Simulation summary

Compound	Space group	System	Functional	Remark	Result	experiment
(Mg, Zr)-codoped GaN in the rocksalt structure (12.5% and 12.5% of cation sites, respectively)	-	stress-free, one quasi-random Ga36Mg6Zr6N48 cell	PBEsol	not checked against measurements	unit-cell edge length a 4.294 Å	-
wurtzite Al<sub>0.67</sub>Sc<sub>0.33</sub>N doped with 16.7% Y on the cation sites	-	(0001) film at +1% biaxial strain, one quasi-random Al24Sc16Y8N48 cell	LDA	not checked against measurements	unit-cell edge length a 3.426 Å; unit-cell dimension along the c axis 4.794 Å	-
anatase TiO<sub>2</sub> supercell of 16 formula units with 2 Ti replaced by Er and 1 O vacancy	-	lowest arrangement found, stress-free, space group P1, the ideal anatase cell's axes a ≤ b	r2SCAN+rVV10	not checked against measurements; the anatase cell is probably only metastable	unit-cell edge length a 3.803 Å; b 3.803 Å; length of lattice vector c 9.883 Å; formula unit volume V<sub>fu</sub> 35.73 Å3; maximum deviation of the cell angles from 90° 0.1 degrees	-
CrB-type vanadium monoboride	Cmcm	axes c < a < b	PBEsol	-	lattice parameter along the a axis 3.015 Å; b 7.970 Å; length of lattice vector c 2.947 Å	a = 3.1, b = 8.17, c = 2.98 Å (diffraction, on the paper's own axes)
lithium nickel silicide LiNi<sub>2</sub>Si	Fm-3m	-	r2SCAN	-	lattice parameter along the a axis 5.486 Å	-
Ti-alloyed polar Pca2₁ Hf<sub>0.5</sub>Zr<sub>0.5</sub>O<sub>2</sub> with Ti on 6.25% of cation sites	-	stress-free, one quasi-random Hf15Zr15Ti2O64 cell	LDA	not checked against measurements	unit-cell edge length a 5.185 Å; lattice parameter b 4.976 Å; unit-cell dimension along the c axis 4.999 Å	-
layered hexagonal (held flat) AlN with Y on 16.7% of the cation sites	-	clamped to the wurtzite phase's (0001) plane at -3% biaxial strain, one quasi-random Al40Y8N48 cell	r2SCAN+rVV10	not checked against measurements	unit-cell edge length a 3.127 Å; unit-cell dimension along the c axis 5.553 Å	-
rutile-phase TiO<sub>2</sub> with 1 substitutional Si on the Ti sublattice per 8-formula-unit supercell	-	(101) film clamped to the lattice of RuO2, space group P-1, the ideal rutile cell's axes	PBEsol	not checked against measurements	unit-cell edge length a 4.588 Å; b 4.466 Å; length of lattice vector c 2.920 Å; formula unit volume V<sub>fu</sub> 29.92 Å3; maximum deviation of the cell angles from 90° 0.3 degrees	-
wurtzite AlN in which Zn replaces 18.8% of the cations and 6.25% of the N sites are left vacant for charge compensation	-	stress-free, one quasi-random Al39Zn9N45 cell	r2SCAN+rVV10	not checked against measurements	unit-cell edge length a 3.150 Å; unit-cell dimension along the c axis 5.030 Å	-
Mg2Ni3Si	R-3m	-	r2SCAN	-	a (hexagonal axes) 4.949 Å; cell dimension c referred to hexagonal axes 10.970 Å	-
hexagonal Al<sub>0.75</sub>Sc<sub>0.25</sub>N (layered, basal planes fixed flat) with site occupancies of 8.33% Zn (cation) and 8.33% O (anion)	-	stress-free, one quasi-random Al32Sc12Zn4N44O4 cell	r2SCAN+rVV10	not checked against measurements	unit-cell edge length a 3.398 Å; unit-cell dimension along the c axis 4.290 Å	-
polar orthorhombic HfO<sub>2</sub> (space group Pca2_1) with 6.25% of the cations replaced by La and 3.12% by W	-	stress-free, one quasi-random Hf29La2WO64 cell	LDA	not checked against measurements	unit-cell edge length a 5.209 Å; lattice parameter b 5.020 Å; unit-cell dimension along the c axis 5.036 Å	-
wurtzite-structure AlN containing 8.33 at.% calcium and 8.33 at.% hafnium relative to total cations	-	stress-free, one quasi-random Al40Ca4Hf4N48 cell	r2SCAN+rVV10	not checked against measurements	unit-cell edge length a 3.203 Å; unit-cell dimension along the c axis 5.043 Å	-
chromium-doped AlN, rocksalt phase, doping level 25% of cation sites	-	stress-free, one quasi-random Al36Cr12N48 cell	r2SCAN+rVV10	not checked against measurements; an electronic state is unsure	unit-cell edge length a 4.072 Å	-
calcium thallium nitride Ca<sub>7</sub>Tl<sub>3</sub>N<sub>2</sub>	Cmmm	axes c < a < b	r2SCAN	-	lattice parameter along the a axis 4.916 Å; b 24.711 Å; length of lattice vector c 4.836 Å	a = 4.9, b = 24.76, c = 4.88 Å (diffraction, on the paper's own axes)
oxygen-deficient Gd-doped rutile TiO<sub>2</sub> (2 Ti-site Gd and 1 O vacancy in 8 f.u.)	-	lowest arrangement found, stress-free, space group C2, the ideal rutile cell's axes a ≤ b	r2SCAN+rVV10	not checked against measurements	unit-cell edge length a 4.767 Å; b 4.767 Å; length of lattice vector c 3.158 Å; formula unit volume V<sub>fu</sub> 35.63 Å3; maximum deviation of the cell angles from 90° 6.8 degrees	-
wurtzite AlN doped with 16.7% B on the cation sites	-	stress-free, one quasi-random Al40B8N48 cell	r2SCAN+rVV10	not checked against measurements	unit-cell edge length a 3.018 Å; unit-cell dimension along the c axis 4.843 Å	-
perovskite SrTiO3 with 3 Ba for Sr in 4 formula units	-	lowest arrangement found, (110) film at +2% biaxial strain, space group Pm, pseudocubic axes a ≤ b	PBEsol	not checked against measurements; for one orientation of the dopants	unit-cell edge length a 3.987 Å; b 3.987 Å; length of lattice vector c 4.045 Å; formula unit volume V<sub>fu</sub> 64.26 Å3; average inter-octahedral bond angle at the shared anions 170.9 degrees; maximum deviation of the cell angles from 90° 1.7 degrees	-
perovskite-structured NaTaO<sub>3</sub>	-	(001) film at -3% biaxial strain, space group Pna21, pseudocubic axes a ≤ b	LDA	not checked against measurements	unit-cell edge length a 3.731 Å; b 3.731 Å; length of lattice vector c 3.917 Å; formula unit volume V<sub>fu</sub> 54.52 Å3; average inter-octahedral bond angle at the shared anions 151.7 degrees	-
ZB AlN containing 4.17% calcium and 4.17% zirconium (cation basis)	-	stress-free, one quasi-random Al44Ca2Zr2N48 cell	PBEsol	not checked against measurements	unit-cell edge length a 4.435 Å	-
Y-doped layered hexagonal GaN (4.17% of cation sites, layers held flat)	-	stress-free, one quasi-random Ga46Y2N48 cell	PBEsol	not checked against measurements	unit-cell edge length a 3.339 Å; unit-cell dimension along the c axis 4.715 Å	-
rutile-phase TiO<sub>2</sub> with 1 substitutional Ce on the Ti sublattice per 8-formula-unit supercell	-	stress-free, space group Cm, the ideal rutile cell's axes a ≤ b	PBEsol	not checked against measurements	unit-cell edge length a 4.707 Å; b 4.707 Å; length of lattice vector c 3.025 Å; formula unit volume V<sub>fu</sub> 33.47 Å3; maximum deviation of the cell angles from 90° 2.9 degrees	-
Hf<sub>0.5</sub>Zr<sub>0.5</sub>O<sub>2</sub>:Zn (Pca2₁, 3.12% cation-site substitution, 1.56% of O sites vacant for charge balance)	-	(001) film at +2% biaxial strain, one quasi-random Zr16Hf15ZnO63 cell	r2SCAN	not checked against measurements	unit-cell edge length a 5.366 Å; lattice parameter b 5.150 Å; unit-cell dimension along the c axis 5.036 Å	-
oxygen-deficient Ba-doped rutile TiO<sub>2</sub> (1 Ti-site Ba and 1 O vacancy in 16 f.u.)	-	lowest arrangement found, stress-free, space group P1, the ideal rutile cell's axes a ≤ b	LDA	not checked against measurements; the rutile cell is partly reconstructed; the rutile cell can't hold a distortion that may lower it	unit-cell edge length a 4.531 Å; b 4.661 Å; length of lattice vector c 2.948 Å; formula unit volume V<sub>fu</sub> 31.12 Å3; maximum deviation of the cell angles from 90° 1.1 degrees	-